Computed values

## Ta3SiC (Cmcm, no. 63)
DFT-r2SCAN results
V/N: 14 Å^3/atom

## orthorhombic CaVO3 (Pnma)
r2SCAN+U results
V/N: 11 Å^3/atom

## Sr2SnBi2 (P4/mbm, no. 127)
r2SCAN+rVV10 results
V/N: 34 Å^3/atom

## Sc2SeS2 (Immm, no. 71)
r2SCAN+rVV10 results
V/N: 22 Å^3/atom

## CaC2 (calcium carbide) (I4/mmm, no. 139)
DFT-r2SCAN results
V/N: 16 Å^3/atom
expt.: CaC2 (P-1): volume = 16.32 Å³/atom (diffraction)

## ZrSeS (P3m1)
r2SCAN+D4 results
V/N: 25 Å^3/atom

## Bi2ScS4Cl (C2/m)
r2SCAN+rVV10 results
V/N: 23 Å^3/atom

## La2FeAlO6 (R-3, no. 148)
DFT-r2SCAN results
V/N: 12 Å^3/atom

## LiMg6Rh (I4/mmm, no. 139)
DFT-r2SCAN results
V/N: 19 Å^3/atom

## K2Ce2Se5 (Cmce)
r2SCAN+rVV10 results
V/N: 28 Å^3/atom

## Nb2VC2 (R-3m, no. 166)
DFT-r2SCAN results
V/N: 12 Å^3/atom

## ZrVN (P4/nmm, no. 129)
DFT-r2SCAN results
V/N: 13 Å^3/atom

## ScSe5 (Cmcm)
DFT (LDA) results
V/N: 24 Å^3/atom

## Y5BiTe4 (Immm)
r2SCAN+rVV10 results
V/N: 29 Å^3/atom

## V5Cr (Cmmm)
revTPSS results
V/N: 13 Å^3/atom

## AgCd2BS4 (Pmn2_1, no. 31)
DFT-r2SCAN results
V/N: 21 Å^3/atom